Computed values

Task: estimate the DFT-LDA result for MnRhPtAl (F-43m).
Answer: mean atomic volume 13.4 Å^3/atom

Task: estimate the optB88-vdW result for hexagonal H1 I2 Y1 (P63/mmc, hexagonal).
Answer: mean atomic volume 26.7 Å^3/atom

Task: estimate the PET-OMat-S (machine-learned potential) result for CuAu-ordered GaAlAs2 (P-4m2, tetragonal) (pressure: 3 GPa).
Answer: mean atomic volume 22.7 Å^3/atom

Task: estimate the DFT (PBEsol) result for AgGeSeF (P4/nmm).
Answer: mean atomic volume 17.0 Å^3/atom

Measurements on unstrained Ni2SiO4 (Fd-3m) find a volume of 9.30 Å³/atom (293 K, diffraction).
Q: What does PET-OMat-S (machine-learned potential) give for gamma-nickel(II) orthosilicate (-1.5% (111) biaxial strain)?
A: The mean atomic volume is 9.4 Å^3/atom.

Task: estimate the TPSS result for orthorhombic Pt1 Si2 (Pnnm, orthorhombic).
Answer: mean atomic volume 15.9 Å^3/atom

Task: estimate the PET-OMat-S (machine-learned potential) result for orthorhombic Ag2 Pd1 Pt5 (Immm, orthorhombic) (+1.6% strain applied along the [001] axis).
Answer: mean atomic volume 16.0 Å^3/atom

Experiment gives unstrained BiVO4 (I41/amd) a volume of 14.63 Å³/atom (diffraction).
Q: What does revTPSS give for tetragonal zircon BVO (+1.5% strain applied along the [001] axis)?
A: The mean atomic volume is 14.6 Å^3/atom.

Task: estimate the r²SCAN+rVV10 result for GeAs2Te4 (R-3m).
Answer: mean atomic volume 27.7 Å^3/atom

Q: What does DFT (PBEsol) give for tetragonal Sn1 W1 (I4/mmm, tetragonal)?
A: The mean atomic volume is 20.2 Å^3/atom.

Task: estimate the r²SCAN+SOC result for La3AuS6 (P-1) (-1.2% biaxial strain in the (001) plane).
Answer: mean atomic volume 25.8 Å^3/atom

Task: estimate the PET-OMAD-S+D3(BJ) (machine-learned potential) result for hexagonal C2 Si1 Ti1 (P63mc, hexagonal) (pressure: 20 GPa).
Answer: mean atomic volume 10.4 Å^3/atom

Q: What does SevenNet-0 (machine-learned potential) give for LiIn2AlCl6 (Fm-3m)?
A: The mean atomic volume is 24.1 Å^3/atom.

Q: What does DFT-LDA give for orthorhombic Ni1 Ru3 (Pmm2, orthorhombic)?
A: The mean atomic volume is 12.5 Å^3/atom.

Q: What does r2SCAN meta-GGA give for LuInS2 (R3m)?
A: The mean atomic volume is 24.7 Å^3/atom.

Q: What does PET-OMat-S+D3(BJ) (machine-learned potential) give for monoclinic TCNE (C6N4) (P21/c, monoclinic) (pressure: 2 GPa)?
A: The mean atomic volume is 13.3 Å^3/atom.